ScPb2BiO6 in P21/c, (010) surface, 5.8 Å film
functional: GGA-PBEsol
surface energy: 0.71 J/m2

Cu2 Hg1 In2 S5(010) in Cm, 7.9 Å thick layer
functional: TM
electron affinity: 4.36 eV

In2 La1 Sc2 Y1 Zn2 in P4̄m2
functional: r²SCAN+SOC
V/N: 24.0 Å³ per atom

Ga5 In2 P3 Sb4 in P1, silicon substituting for gallium (SiGa) (site 3 of 5), 1 out of 15
functional: DFT-LDA
calculated highest occupied to lowest unoccupied eigenvalue gap: 0.000 eV

ordered AlP₀.₂As₀.₂Sb₀.₆(010) in Imm2, 8.4 Å thick layer
functional: DFT-LDA
calculated smallest valence-to-conduction band gap at the same k-point: 0.813 eV

NbNi2 in P63/mmc, (10-10) surface, 4.1 Å film
functional: r²SCAN
mean NN distance: 2.378 Å
geometric slab thickness excluding atomic radii: 2.819 Å
smallest interatomic separation: 2.325 Å

Al1 As5 Ga5 Sb1 in Pm, neutral fluorine interstitial defect (Fᵢ), calculated in a cell of 24 atoms
functional: HSE
calculated maximum bandgap in the neighbourhood of the Fermi energy: 0.804 eV
calculated highest occupied to lowest unoccupied eigenvalue gap: 0.000 eV

ilmenite-type ZnTiO₃(101̄1), 4.2 Å thick layer
functional: SevenNet-l3i5 (machine-learned potential)
surface energy: 0.58 J/m2

Al1 Co2 Mn1 in Fm3̄m, iridium substituting for cobalt (IrCo), 1 out of 16
functional: BEEF-vdW
ΔE_sub: -0.49 eV

Ag1 As3 Ca2 Cu4 in P4̄m2
functional: r²SCAN
lattice parameter a: 4.116 Å
unit-cell parameter c: 10.41 Å

Hf1 N4 Nb1 Ta2(112̄0) in P3m1, 7.5 Å thick layer
functional: mBEEF
remark: doubtful: it includes the strain energy of another functional's geometry
surface energy: 2.43 J/m2

Mo1 Pd3 Rh5 in Imm2
functional: r²SCAN-L
density of electronic states g(E) within roughly 0.4 eV on either side of the Fermi level: 1.031 states/eV per atom

YNi2GeP in I4mm, neutral Y-on-Ni antisite, 25-atom cell
functional: GGA-PBEsol
density of electronic states g(E) within roughly 0.4 eV on either side of the Fermi level: 0.401 states/eV per atom

BaAgSF in P4/nmm, (100) surface, 16.8 Å film
functional: r²SCAN+SOC
electron affinity: 2.33 eV

NbVO5 in P21/m, (010) surface, 7.4 Å film
functional: HSE
calculated band gap: 3.48 eV

La2Pd6SnGe in C2/m
functional: GGA-PBEsol
average distance from Ge to its 6 nearest neighbors: 2.485 Å
average distance from Sn to its 6 nearest neighbors: 2.645 Å

pyrite-type ZnO₂
functional: BLYP
calculated maximum bandgap in the neighbourhood of the Fermi energy: 2.671 eV
calculated highest occupied to lowest unoccupied eigenvalue gap: 2.671 eV
measured: ZnO2 (Pa-3): band gap = 4.5 eV (nanostructure, optical measurement)

PbSnSe2 in P-1, P substituting for Se (next to 2 Pb and 4 Sn), 1 in 12
functional: MS-B86bl
remark: doubtful: it includes the strain energy of another functional's geometry
ΔE_sub: 1.11 eV

Cr1 V3(110) in P4/mmm, 8.2 Å thick layer
functional: GGA-PBEsol
surface energy: 2.86 J/m2

Te1 Zn1 in R3̄m
functional: r²SCAN+D3(BJ)
lattice parameter a: 4.275 Å
unit-cell parameter c: 21.12 Å

C1 N6 Nb1 W6 in P3m1, arsenic substituting for nitrogen (AsN) (site 4 of 6), 4.17% As substitution
functional: r²SCAN+rVV10
remark: doubtful: the cells may differ in a second way, such as a distortion that only some of them made, so their differences needn't come from the stated change
density of electronic states g(E) within roughly 0.4 eV on either side of the Fermi level: 0.369 states/eV per atom

CrAlSe3 in P21/m
functional: DFT-LDA
largest atomic spin magnetic moment: 2.773 μB
orientationally averaged effective hole mass (harmonic average): 1.849 m_e

In1 Pt6 W1 in P4/mmm, neutral indium-on-platinum antisite defect (InPt) (next to 4 In and 8 Pt), calculated in a cell of 32 atoms
functional: r²SCAN
mean outward displacement of first-shell atoms from the defect site: 0.023 Å
largest host-atom relaxation distance: 0.118 Å

Al1 Ga1 In6 O8 Pt1 in F4̄3m
functional: HISS+SOC
remark: doubtful
orientationally averaged effective hole mass (harmonic average): 1.617 m_e

Pd3 Pt4 Ru1 in I4/mmm, neutral carbon interstitial defect (Cᵢ), vs. pure elements, 32 atoms/cell
functional: HSE
remark: doubtful: it includes the strain energy of another functional's geometry
E_f: 0.78 eV

Br5 Cs1 Mg1 Rb2(100) in Immm, 7.9 Å thick layer
functional: HISS
calculated smallest valence-to-conduction band gap at the same k-point: 4.508 eV

Ca2 In8 Rh1 in P4/mmm, neutral rhodium-on-indium antisite defect (RhIn) (site 3 of 3), calculated in a cell of 33 atoms
functional: r²SCAN+SOC
density of electronic states g(E) within roughly 0.4 eV on either side of the Fermi level: 0.412 states/eV per atom

shortite Na₂Ca₂C₃O₉, chlorine substituting for oxygen (ClO) (site 3 of 4), 5.56% Cl substitution
functional: HSE
calculated maximum bandgap in the neighbourhood of the Fermi energy: 3.248 eV
calculated highest occupied to lowest unoccupied eigenvalue gap: 3.248 eV
net spin magnetisation per cell: 1 μB
largest atomic spin magnetic moment: 0.214 μB
measured: undoped Na2Ca2C3O9 (Amm2): optical gap = 6.05 eV (powder, UV cutoff edge in diffuse reflectance)

Ga1 N1 O2 Zn2 in Cmc2₁
functional: GGA-PBEsol
electron band mass: 0.15 m_e

InGa2N2As in P3m1
functional: SevenNet-l3i5 (machine-learned potential)
C44: 28.47 GPa
Poisson's ratio (Hill): 0.339
Vickers hardness HV from an empirical formula: 4.968 GPa
longitudinal sound velocity vl (polycrystalline): 4.780 km/s
transverse elastic wave velocity in the polycrystal: 2.361 km/s
ΘD (elastic): 308.4 K

NbCoGe in F-43m, (110) surface, 10.0 Å film
functional: HISS
remark: doubtful: it includes the strain energy of another functional's geometry
surface energy: 2.89 J/m2

Cs1 H4 Pd1 Rb1 in P4̄n2
functional: HSE
remark: doubtful: it includes the strain energy of another functional's geometry
ΔE_mix vs. P42/mnm Cs₂PdH₄ and P42/mnm Rb₂PdH₄: 5.672 meV atom⁻¹